Calculated properties

hexagonal CsMnBr3 (space group P63/mmc) by PBE0 => cell volume per atom 34 Å^3/atom [observed: volume = 32.76 Å³/atom (diffraction)]